DFT (PBE) run on triclinic CuWO4 (P-1) finished: volume = 11.9 Å^3/atom; vs measured: volume 11.02 Å³/atom (diffraction)
revTPSS run on tetragonal Mg2AlTaO6 (P4/mmm, tetragonal) finished: volume = 11.3 Å^3/atom